## O1-NiO₂, (0001) in-plane biaxial strain of +1.5%
DFT-LDA results
energy relative to the unstrained cell: 5.811 meV/atom
mean in-plane stress, positive in tension: 6.616 GPa

## trigonal HfSnS₃Se in P3m1, +2.4% uniaxial deformation along [1-100]
GGA-PBE results
hole mass (harmonic mean over directions): 0.331 m_e

## Ruddlesden-Popper Sr₂TiO₄, (110) in-plane biaxial strain of -2%
rigid-ion Morse (force field) results
energy relative to the unstrained cell: 9.554 meV/atom
mean in-plane stress, positive in tension: -5.738 GPa

## GeBiInTe4, sheet, -1% biaxial strain in its plane
DFT-LDA results
remark: doubtful
hole mass (harmonic mean over directions): 0.280 m_e

## trigonal HfAsI in P3m1
DFT-LDA results
electron effective mass: 0.46 m_e

## trigonal VMoP₂ in P3m1
PET-OMat-S (machine-learned potential) results
elastic constant C44: 196.3 GPa
Poisson's ratio (Hill average): 0.215
longitudinal speed of sound in a polycrystal: 7.579 km/s
transverse speed of sound in a polycrystal: 4.568 km/s
elastic Debye temperature: 625.4 K

## spinel HgAl₂S₄
SevenNet-0+D3(BJ) (machine-learned potential) results
lowest optical phonon at the zone centre (negative if imaginary): 71.46 cm⁻¹

## WMo3S6Se2 in Cm, +3% biaxial strain in the (100) plane
GGA-PBE results
hole mass (harmonic mean over directions): 0.681 m_e

## trigonal InGa₇Se₈ in P3m1
PBE+D3(BJ) results
electron effective mass: 0.10 m_e

## monoclinic MgZnO₂ in C2/m, -1.2% uniaxial deformation along [100]
GGA-PBEsol results
calculated smallest direct gap: 2.431 eV
observed: MgZnO2 (alloy, P63mc): band gap 4.5 eV (film)

## monoclinic InAlPAs in Pm, -1.5% uniaxial deformation along [010]
PET-OMAD-S+D3(BJ) (machine-learned potential) results
energy relative to the unstrained cell: 1.489 meV/atom
uniaxial stress, positive in tension: -1.342 GPa

## tetragonal BaPbHf₂O₆ in P4/mmm, (001) in-plane biaxial strain of -2%
SevenNet-l3i5 (machine-learned potential) results
volume: 14.2 Å³/atom

## tetragonal MnFePt₆ in P4/mmm
GGA-PBEsol results
magnetic moment: 1.11 μB/atom

## Zr6CN3 in R3, +0.75% uniaxial strain along [0001]
PET-MAD-S 1.6 (machine-learned potential) results
energy relative to the unstrained cell: 0.667 meV/atom
uniaxial stress, positive in tension: 1.999 GPa

## trigonal Ge₂SbAlTe₅ in P3m1, at 3 GPa
rVV10 results
lattice constant a: 4.180 Å
lattice constant c: 16.64 Å
density: 6.149 g/cm³
mean distance to the nearest neighbour: 2.903 Å
shortest distance from Al to its first shell of neighbours: 2.800 Å
longest distance from Al to its first shell of neighbours: 2.938 Å

## α-CsCl in Pm-3m, +1.5% biaxial strain in the (111) plane, other dimensions held
GGA-PBEsol results
mean distance to the nearest neighbour: 3.526 Å
shortest distance from Cs to its first shell of neighbours: 3.526 Å
longest distance from Cs to its first shell of neighbours: 3.573 Å